| Crystal | Space group | Case | experiment | Functional | Remark | Result |
|---|---|---|---|---|---|---|
| Li6SbAs | P4/mmm | 1 + 1 superlattice | - | DFT (r2SCAN) | - | atomic volume 15.8 Å³ per atom |
| MoSi2 | P6222 | on the lattice of CrSi2 | - | DFT (r2SCAN) | - | mean NN distance 2.448 Å; mean distance between the molybdenum site and the 10 closest atoms 2.497 Å |
| Cd3Se2Te | P3m1 | +1.5% biaxial strain in the (0001) plane | - | DFT (r2SCAN) | without LO-TO splitting | highest-frequency Γ mode without LO–TO splitting 191 1/cm |
| L12 CrPt3 | - | +1.5% (001) biaxial strain, out-of-plane dimension fixed | CrPt3 (Pm-3m): net moment 0.63 μB/atom (from the magnetisation, on an annealed alloy) | r2SCAN+SOC | - | net spin moment 0.76 μ_B/atom |
| Fe3Ni2 | C2/m | - | - | DFT (r2SCAN) | - | atomic volume 11.3 Å³ per atom |
| BePd2 | I4/mmm | - | - | LAK | - | formation energy per atom -0.39 eV per atom |
| SrYAuSeTe2 | Cmcm | - | - | DFT (r2SCAN) | doubtful | electron band mass 0.82 m₀ |
| TiTaNb2Mo4 | R-3m | - | - | MS-PBEl | - | D(E) averaged from about 0.2 eV below to about 0.2 eV above EF 0.933 states/eV per atom |
| GeSi2 | P3m1 | - | - | DFT (PBEsol) | - | formation energy per atom 0.01 eV per atom |
| Pt2CuAl | P4/mmm | - | - | DFT (r2SCAN) | - | elastic Debye temperature θD 350.0 K |
| ReO3-type WO3 | - | strained +2.25% in shear between [001] and [110] | unstrained WO3 (P21/c): smallest direct gap 3.5 eV (direct optical gap, photoelectrochemical) | hybrid DFT (HSE06) | - | calculated Eg^dir 2.779 eV; E_strain 1.676 meV/atom; shear stress σs 1.765 GPa |
| TaWAl | Fmm2 | - | - | hybrid DFT (HSE06) | - | calculated band gap 0.00 eV |
| ordered Ti0.5Zr0.5MoSi | I4mm | - | - | MACE-MPA-0 (machine-learned potential) | - | shear modulus (VRH average) 59.16 GPa; E_VRH 161.9 GPa; c11 249.9 GPa; c12 232.1 GPa; c13 133.9 GPa; c33 338.9 GPa |
| Hf3S4Te2 | C2/m | -2% biaxial strain in the (100) plane | - | rVV10 | - | D(E) averaged from about 0.2 eV below to about 0.2 eV above EF 0.150 states/eV per atom; E_strain 3.737 meV/atom; half-trace of the in-plane stress tensor (compression negative) -1.143 GPa |
| Ba6ZrSe8 | Fm-3m | - | - | vdW-DF3-opt1 | - | atomic volume 35.8 Å³ per atom |
| Y2CuAl | Fm-3m | - | - | hybrid DFT (HSE06) | - | D(E) averaged from about 0.2 eV below to about 0.2 eV above EF 0.522 states/eV per atom; ⟨vF⟩ 3.652 10⁵ m/s; shear modulus (VRH average) 39.24 GPa; E_VRH 98.40 GPa; c11 105.2 GPa; c12 47.24 GPa |
| KRbSrZn2Se4 | Cm | - | - | hybrid DFT (HSE06) | - | calculated band gap 2.59 eV |
| ordered Ta0.5Nb0.5P | Pmm2 | (010)-plane biaxial strain: -0.75% | - | DFT (PBEsol) | without LO-TO splitting | highest-frequency Γ mode without LO–TO splitting 406 1/cm |
| Cd3SnSe4 | Pm-3m | - | - | DFT (LDA) | - | D(E) averaged from about 0.4 eV below to about 0.4 eV above EF 0.170 states/eV per atom; shear modulus (VRH average) 33.10 GPa; E_VRH 86.56 GPa; highest Γ-point phonon frequency of the simulation cell 159.1 1/cm; energy of mixing ΔE_mix (reference states: CdSe and SnSe, both in space group Fm-3m) -8.844 meV/atom; Poisson's ratio νH in the Hill approximation 0.307 |
| AlBiO3 | C2/m | (001)-plane biaxial strain: +1% | - | r2SCAN+D4 | - | atomic volume 12.1 Å³ per atom |
| Na2Cu2ZrTe4 | C2/m | - | - | DFT (r2SCAN) | without LO-TO splitting | highest-frequency Γ mode without LO–TO splitting 194 1/cm |
| Pd2AsTe | P-6m2 | - | - | AM05 | - | formation energy per atom -0.28 eV per atom |
| OsNi5 | Cmmm | - | - | r2SCAN+rVV10 | - | D(E) averaged from about 0.2 eV below to about 0.2 eV above EF 1.300 states/eV per atom |
| KIrTe2 | P-3m1 | - | - | AM05 | - | atomic volume 28.1 Å³ per atom |
| HfPtNiZn | F-43m | - | - | PBEsol+DMFT | - | maximum dynamically screened moment of a d shell in the paramagnetic state 0.102 μB; max. instantaneous d moment 0.998 μB; mass enhancement m*/m 1.187 |
| Cs2SrCdBi2 | P-4m2 | on the lattice of Cs2SrMgBi2 | - | SevenNet-l3i5 (machine-learned potential) | - | lowest zone-center optical phonon frequency (negative if imaginary) 29.20 1/cm |
| Fr2RhF5 | P4/mmm | (001)-plane biaxial strain: -2% | - | r2SCAN+D3(BJ) | - | net spin moment 0.00 μ_B/atom |
| Ti2V2NiZn | I-4m2 | - | - | DFT (r2SCAN) | - | D(E) averaged from about 0.4 eV below to about 0.4 eV above EF 1.057 states/eV per atom; highest Γ-point phonon frequency of the simulation cell 305.4 1/cm |
| ordered La2Ga2Se0.5S0.5 | C2/m | - | - | DFT (r2SCAN) | without LO-TO splitting | highest-frequency Γ mode without LO–TO splitting 240 1/cm |
| ZrHf2S2Se4 | P-3m1 | - | - | optB88-vdW | - | c33 38.75 GPa; c44 10.62 GPa; Poisson's ratio νH in the Hill approximation 0.231 |
| Y2GaTe | R-3m | lattice fixed to that of La2GaTe | - | DFT (r2SCAN) | - | (ρλ)_ab 18.94 10⁻¹⁶ Ω m²; ρ × λ parallel to the c axis 148.4 10⁻¹⁶ Ω m² |
| Cu2Co2PtNi | P4/mmm | - | - | hybrid DFT (HSE06) | - | D(E) averaged from about 0.2 eV below to about 0.2 eV above EF 0.351 states/eV per atom; DOS spin polarization near EF -32.36 %; largest atomic spin magnetic moment 2.348 μB |